Computed values

[r²SCAN] rhombohedral AgCNS in #160: static permittivity = 6.3
[LAK] tetragonal AuY2Mg in #123: volume = 25.8 Å³/atom
[PBEsol] rhombohedral Pt2Ti2GeSi in #160, -3% biaxial strain parallel to (0001) (remark: without LO-TO splitting): top optical phonon = 332 cm-1
[r²SCAN] trigonal ScKSSe in #156: volume = 26.8 Å³/atom
[HSE06] orthorhombic AlZnAuTi in #47, in the TiAuZnGa lattice: lowest optical phonon at the zone centre (negative if imaginary) = 93.93 cm⁻¹
[MACE-MPA-0+D3(BJ) (machine-learned potential)] MgTa2O6 in P42/mnm: lowest optical phonon at the zone centre (negative if imaginary) = 41.66 cm⁻¹
[HSE06] La2YSnN in P4/mmm (remark: doubtful: it includes the strain energy of another functional's geometry): energy of formation = -1.08 eV/atom
[HSE06] MgAg3 in I4/mmm: volume = 17.9 Å³/atom; vs experiment: MgAg3 (Pm-3m): volume = 17.34 Å³/atom (diffraction)
[HSE06] trigonal B4N2PAs in #156 (remark: doubtful): calculated band gap = 0.39 eV
[r²SCAN] chalcopyrite CuGaS2 in I-42d: volume = 18.6 Å³/atom; vs experiment: volume = 18.75 Å³/atom (diffraction)
[HSE06+D3(BJ)] monoclinic VNb3O10 in #6: hole mass (harmonic mean over directions) = 2.068 m_e, highest zone-centre vibration of the computed cell = 1045 cm⁻¹
[r²SCAN] Cd2SiGePAs3 in P1: energy of formation = -0.19 eV/atom